NiNb2O6 (Pbcn), neutral O vacancy / r²SCAN / change in total cell magnetization due to one vacancy: -2 Bohr magnetons
rock-salt LaP (Fm-3m) / r²SCAN / V/N: 28.0 Å3/atom [experiment: volume = 27.34 Å³/atom (diffraction)]